Calculated properties

We ran a Pourbaix diagram (r2SCAN, with tabulated energies of ions and oxides) on Sc5Zr4N10 in C2/m, no. 12 (pH: 7) and found that its Pourbaix decomposition energy at pH 7 and 0 V is 1.41 eV/atom, its fraction of non-O, non-H atoms dissolved or released as gas at pH 7 and 0 V is 53 % and its volume of O-bearing solid corrosion products normalized to the volume of material consumed (pH 7, 0 V) is 1.3.

We ran r2SCAN on LaIrSi3 in I4mm, no. 107 and found that its lowest plasma frequency ωp along any direction is 4.00 eV, its maximum directional plasma frequency ωp,max is 4.07 eV, its ħω_p,a is 4.00 eV, its ħω_p,b is 4.00 eV, its Drude plasma frequency for E ∥ c is 4.07 eV and its root-mean-square Fermi speed ⟨v_F²⟩^(1/2) is 6.03 10⁵ m/s.

When LaLuO3 in Pnma, no. 62 is calculated with r2SCAN+rVV10, the ΔHf is -3.84 eV/atom.

We ran r2SCAN on a (100) slab of Fe7Au in Im-3m, no. 229 and found that its surface energy is 2.03 J/m2.

We ran r2SCAN+U on the (10-1) surface of Li3Ni4SbO8 in C2/m and found that its valence band maximum below the vacuum level is 5.14 eV.

When Be16Ge8Si8SbP31 in P1, no. 1 is calculated with r2SCANh, the magnetic moment per atom is 0.00 μB per atom.

Experiment gives Fe2B (I4/mcm) a band gap of 0 eV (a metal, no gap). When tetragonal Fe2B in I4/mcm, no. 140 is calculated with r2SCAN, the computed bandgap energy is 0.00 eV.

As measured, RuO4 (monoclinic, C2/c) has a density of 3.29 g/cm³ (298 K). When cubic RuO4 is calculated with r2SCAN+rVV10, the theoretical density is 3.82 g/cm3, the E_hull (compound itself excluded from the hull) is 88 meV/atom and the cohesive energy is 4.30 eV/atom.

We ran r2SCAN+rVV10 on Li2HgSnTe4 in I-42m, no. 121 and found that its shear elastic modulus is 11 GPa and its Young's modulus of elasticity is 29 GPa.

When PtAs in P6_3/mmc, no. 194 is calculated with r2SCAN, the compression modulus is 157 GPa.

As measured, MoS2 (2H monolayer, P63/mmc) has an ionisation energy of 6.02 eV (monolayer, UPS). As measured, MoS2 (P63/mmc) has an electron affinity of 4 eV. When the (0001) surface of 3R-MoS2 in R3m is calculated with HSE06, as a correction to r2SCAN+rVV10, the IP_HSE06 is 5.42 eV and the EA (HSE06) is 4.18 eV.

When Y3VO6 in R-3 is calculated with HSE06, the computed min. direct gap is 3.11 eV.

When CaMg4Zn2 in Cmmm is calculated with r2SCAN, the magnetic moment per atom is 0.00 μB per atom.

When MgHgTe2 in R3m, no. 160 is calculated with r2SCAN, the theoretical density is 5.76 g/cm3, the E_hull (compound itself excluded from the hull) is 11 meV/atom and the cohesive energy is 2.30 eV/atom.

We ran r2SCAN+rVV10 on SrLaO2(O2) in Cm, no. 8 (remark: the magnetic order is undecided) and found that its magnetic moment per atom is 0.17 μB per atom.

When a (11-20) slab of Y2Pt3Cu in P6_3/mmc, no. 194 is calculated with r2SCAN, the surface energy is 1.54 J/m2.